First-principles data

## rhombohedral FeLaO3 (R-3c, #167), ferromagnetic configuration
GGA-PBE results
density of states within about 0.2 eV of the Fermi level: 0.557 states/eV per atom
spin polarisation near the Fermi level: -55.47 %
largest spin moment on one atom: 2.893 μB
observed: FeLaO3 (Pnma): ordered moment = 4.6 μB (for Fe)

## NiNa2O2 (I4/mmm, #139)
MACE-MPA-0 (machine-learned potential) results
remark: not the ground state
volume: 14.6 Å³ per atom
observed: NiNa2O2 (Cmc21): volume = 11.84 Å³/atom (diffraction)

## chalcopyrite AlCuS2 (I-42d, #122)
GGA-PBE results
theoretical smallest direct gap: 1.624 eV
observed: band gap = 3.49 eV (300 K, optical)

## BeInP (P4/nmm, #129)
PET-OMat-S (machine-learned potential) results
formation energy: -0.13 eV per atom

## RbCl (Pm-3m, #221), (110) biaxial strain, ε = +2.4%
GGA-PBEsol results
static dielectric constant: 8.8
observed: unstrained RbCl (Fm-3m): static permittivity = 5.1

## In4AlN3Sb2 (Cm)
GGA-PBEsol results
density of states within about 0.2 eV of the Fermi level: 0.246 states/eV per atom

## ReNbSi (P-62m, #189)
r2SCAN meta-GGA results
density of states within about 0.2 eV of the Fermi level: 0.642 states/eV per atom

## Ga3LuTe4 (I422, #97)
PET-OMat-S (machine-learned potential) results
volume: 26.4 Å³ per atom

## ordered Hf2.5Ti0.5CN2 (P-3m1, #164)
PW91 results
remark: doubtful: it includes the strain energy of another functional's geometry
formation energy: -1.51 eV per atom

## Au2CaSi2 (I4/mmm, #139), at 6 gigapascals
PW91 results
theoretical band gap: 0.00 eV

## W7Ru (Im-3m, #229), -0.8% strain applied along the [111] axis
CHGNet 0.3.0 (machine-learned potential) results
energy relative to the unstrained cell: 0.808 meV/atom
uniaxial stress, positive in tension: -1.976 GPa

## Li2CO3 (P63/m)
GGA-PBEsol results
theoretical band gap: 4.92 eV
observed: Li2CO3 (C2/c): optical gap = 7.5 eV (roughly, between 7.1 and 7.6 eV by the onset's assumed shape, at 295 K, by reflection electron energy loss spectroscopy)

## NaCl-type TlI, under biaxial strain of +1% in the (001) plane, other dimensions fixed
HSE06@PBE results
theoretical smallest direct gap: 2.787 eV
observed: unstrained TlI (Cmcm): band gap = 2.8 eV

## As2Se3 (R-3m, #166)
PBE+D3(BJ) results
volume: 22.4 Å³ per atom
observed: As2Se3 (P21/c): volume = 25.62 Å³/atom (diffraction)

## WS2, two-dimensional crystal, uniaxial Δa/a0 = +1%, with a the shortest lattice vector
Stillinger-Weber (force field) results
energy relative to the unstrained cell: 1.069 meV/atom
uniaxial stress, positive in tension: 1.203 N/m

## Zn3Cd4BeTe8 (Pm, #6), (100) biaxial strain, ε = -2%
PBE+D3(BJ) results
hole mass (harmonic mean over directions): 0.281 m_e